Simulation summary

Crystal	Space group	Case	Method	Remark	Result	measured
Cs2Cd2PBi	P4mm	-	PET-OMAD-S (machine-learned potential)	-	mean atomic volume 32.6 Å³ per atom	-
C14H8ClNO2	P212121	at 4.5 GPa	SCAN+rVV10	doubtful: the cell isn't fully relaxed	mean atomic volume 8.5 Å³ per atom	C14H8ClNO2 (P212121) at ambient pressure: volume 10.99 Å³/atom (294 K, diffraction)
Hf2IrAl5	C2/m	-	HSE03	-	DOS within ~0.2 eV of E_F 0.347 states/eV per atom	-
Fe2AgAl3	P4/mmm	-	MACE-MPA-0 (machine-learned potential)	-	single-crystal elastic constant C44 79.27 GPa; Hill-averaged Poisson ratio 0.297; longitudinal wave velocity of the polycrystalline aggregate 5.839 km s⁻¹; transverse wave speed c_T in a polycrystalline solid 3.135 km s⁻¹; Debye characteristic temperature from elastic data 442.4 K	-
Ti2SiCrC4	P3m1	in the Ti2SiMoC4 lattice	GGA-PBEsol	-	transverse wave speed c_T in a polycrystalline solid 3.989 km s⁻¹; Debye characteristic temperature from elastic data 579.7 K	-
AlAgF6	R-3	-	r2SCAN meta-GGA	-	mean atomic volume 11.7 Å³ per atom	-
C10HgMn2O10	P-1	-	RS-DDH	-	calculated smallest direct gap 5.039 eV	-
Cr3PtAu4	P2/m	+1.2% [100] uniaxial strain	PBEsol+DMFT	-	highest long-lived on-site d-electron moment in the paramagnetic (PM) phase 4.334 μB; maximum equal-time d-shell moment 4.419 μB	-
Zr6AlSi	P-6m2	-	vdW-DF3-opt2	doubtful: it includes the strain energy of another functional's geometry	formation enthalpy -0.34 eV/atom	-
HfNbCSb	P-3m1	-	PET-OMAD-S (machine-learned potential)	-	formation enthalpy -0.68 eV/atom	-
C22H14N2	P2_1/c	-	optB86b-vdW	-	calculated smallest direct gap 2.186 eV	-
Hf6RuTeSe	P-6	-	HSE06 hybrid DFT	-	DOS within ~0.2 eV of E_F 0.423 states/eV per atom	-
NaLa2O3H	Immm	-	GGA-PBEsol	-	hole conductivity effective mass (directional harmonic mean) 2.670 mₑ	-
TiV2NbO8	P2/m	-	DFT-LDA	-	calculated energy band gap 0.00 eV	-
LiZrRhSi	F-43m	-	GGA-PBEsol	-	formation enthalpy -0.82 eV/atom	-
NbSn2S6	R-3	-	rVV10	-	bulk modulus B_0 37 GPa	-
Ti3Cu4	I4/mmm	-1.6% uniaxial strain along [001]	SevenNet-l3i5 (machine-learned potential)	-	energy difference ΔE with respect to the unstrained lattice 1.498 meV/atom; uniaxial stress σ (positive in tension) -2.202 GPa	-
ordered Fe3Ga0.5Al0.5	P4/mmm	-	GGA-PBEsol	-	bulk modulus B_0 184 GPa	-
Mn6NiBi2	P-62m	-	r²SCAN+rVV10	-	DOS within ~0.2 eV of E_F 0.260 states/eV per atom; maximum spin magnetic moment on a single atom 4.094 μB	-
Zr5MoSi4	P4/m	-	optB88-vdW	-	DOS within ~0.2 eV of E_F 0.493 states/eV per atom	-
MgFePd6	P4/mmm	-	HSE06 hybrid DFT	doubtful: it includes the strain energy of another functional's geometry	formation enthalpy -0.46 eV/atom	-
PbZn2O3	Immm	-	r2SCAN meta-GGA	-	formation enthalpy -1.38 eV/atom	-
La4NiO8	Cmmm	-	GGA-PBEsol	-	electron band mass 2.12 mₑ	-
CoRuAl	P3m1	-	HSE06 hybrid DFT	doubtful	formation enthalpy -0.09 eV/atom	-